Calculated properties

| compound | symmetry | case | theory | cell volume per atom [Å³ per atom] | measured |
|---|---|---|---|---|---|
| IrCo₃Ag | R3m | - | r2SCAN meta-GGA | 13.1 | - |
| Ge₄Si₃C | R3m | -3% biaxial strain in the (11-20) plane | DFT (PBEsol) | 18.1 | - |
| LaYO₂Te | I4mm | -1.6% biaxial strain in the (001) plane | SevenNet-0 (machine-learned potential) | 20.7 | - |
| brookite TiO2 | Pbca | -1.5% biaxial strain in the (001) plane | GFN1-xTB (tight binding) | 9.4 | unstrained TiO2 (Pbca): volume 10.72 Å³/atom (diffraction) |